Computed values

With DFT-PBEsol, we obtain for tetragonal CuZn₂GaS₄ [#121] a frequency of the lowest Γ-point optical mode (negative values denote imaginary frequencies) of 86.17 1/cm.

Calculations on trigonal Hf₅NbC₃N₃ [#156] with MACE-MPA-0 (machine-learned potential) yield a bulk modulus of 269 GPa.

With SevenNet-l3i5 (machine-learned potential), we obtain for Sn5Ge3O8 [P4mm] (P4mm order with 50% unlike pairs) (remark: doubtful: it includes the strain energy of another functional's geometry) an E − E(Cm ordering) of 2.548 meV atom⁻¹.

Calculations on FeCuBC [Amm2] with PET-OMat-S (machine-learned potential) (remark: not the ground state) yield a G_H of 60.28 GPa, a VRH-averaged elastic modulus E of 160.7 GPa, a Hill-averaged Poisson ratio of 0.333, a polycrystalline longitudinal elastic wave velocity v_l of 5.876 km s⁻¹, a transverse wave speed c_T in a polycrystalline solid of 2.940 km s⁻¹ and a Debye temperature Θ_D from the average sound velocity of 481.8 K.

With DFT-PBE, we obtain for orthorhombic PtNiSi₂ [#31] (under biaxial strain of -3.6% in the (010) plane) a longest Ni–X distance (X = first-shell neighbor) of 2.936 Å and a strain along the (010) plane normal of 4.093 %.

With EAM (force field), we obtain for tetragonal Fe₄CoNi₃ [#139] an average volume per atom of 11 Å³ per atom.

Calculations on orthorhombic ZrSiO₄ (zirconium orthosilicate) [#44] (cell parameters taken from GeSiO₄) with DFT-PBEsol yield an average nearest-neighbor distance of 1.684 Å and a mean distance between the zirconium site and the 4 closest atoms of 1.936 Å.

With DFT-PBE, we obtain for monoclinic Y₃Sc₂In₃N₈ [#6] an electron effective mass of 0.25 m_e.

With PBE+D3(BJ), we obtain for β-antimony(III) telluride an average volume per atom of 31 Å³ per atom. When Sb2Te3 (R-3m) is measured, the volume is 31.97 Å³/atom (302 K, diffraction).

Calculations on ZrSiGe2O8 [P-1] with MACE-MPA-0 (machine-learned potential) yield a ΔE_f of -2.4 eV per atom.

Calculations on SiO2 [P6422] (-2.4% biaxial strain in the (0001) plane) with BKS (force field) yield an average volume per atom of 14 Å³ per atom. In the lab, unstrained SiO2 (P6222) shows a volume of 13.23 Å³/atom (diffraction).

With DFT (LDA), we obtain for eta2-AlCu (ε_[001] = +1.5%, uniaxial) an average volume per atom of 13 Å³ per atom. Experiment gives unstrained AlCu (C2/m) a volume of 14.03 Å³/atom (diffraction).

Calculations on rhombohedral Li₃Fe₃PdO₈ [#166] with hybrid DFT (HSE06) yield a computed E_gap of 2.6 eV.

Calculations on Ge3Si3N8 [Imm2] (+2.25% biaxial strain in the (100) plane, other dimensions held) with DFT (r2SCAN) yield an average nearest-neighbor distance of 1.882 Å, a minimum first-shell coordination distance d_min of Si of 1.805 Å and a longest Si–X distance (X = first-shell neighbor) of 1.954 Å.

With r2SCAN+D4, we obtain for monoclinic ordered AlP₀.₂As₀.₈ [#8] (cell parameters taken from Ga₅PAs₄) (remark: doubtful) an electron effective mass of 0.32 m_e.

With DFT-PBE, we obtain for InGaAsSb [P3m1] a N(E) within ~0.2 eV of E_F of 0.119 states/eV per atom.

With PET-OMat-S (machine-learned potential), we obtain for cubic La₂MnTiO₆ [#225] a G_H of 62.48 GPa, a VRH-averaged elastic modulus E of 163.4 GPa, a second-order elastic constant C11 of 290.6 GPa, a second-order elastic constant C12 of 67.31 GPa and a second-order elastic constant C44 of 41.49 GPa.

With DFT-PBE, we obtain for monoclinic Sc₂TiSiO₇ [#8] (under biaxial strain of -2.4% in the (001) plane) a cell length a of 6.310 Å, a unit cell dimension b of 8.561 Å, a unit cell dimension c of 5.110 Å, a D_calc of 3.406 g/cm^3, an average nearest-neighbor distance of 1.782 Å and a minimum first-shell coordination distance d_min of O of 1.623 Å.

With DFT-PBE, we obtain for orthorhombic Zr₃ScN [#63] an average volume per atom of 19 Å³ per atom.

Calculations on Hf4TiC5 [R-3m] with DFT-PBEsol yield a ΔE_f of -1.0 eV per atom.

With DFT (r2SCAN), we obtain for orthorhombic MgCuO₂ [#67] an average volume per atom of 9 Å³ per atom.

Calculations on tetragonal Ca₂ScVO₆ [#87] with DFT-PBE yield an electron effective mass of 1.00 m_e.

Calculations on trigonal Cu₃In₅Al [#156] (cell parameters taken from Pt₃In₅Al) with PW91 yield a N(E) within ~0.2 eV of E_F of 0.345 states/eV per atom.

With DFT-PBEsol, we obtain for tetragonal PbVO₃ (under biaxial strain of +0.75% in the (001) plane) an average volume per atom of 13 Å³ per atom. Experimentally, unstrained PbVO3 (P4mm) has a volume of 13.45 Å³/atom (90 K, diffraction).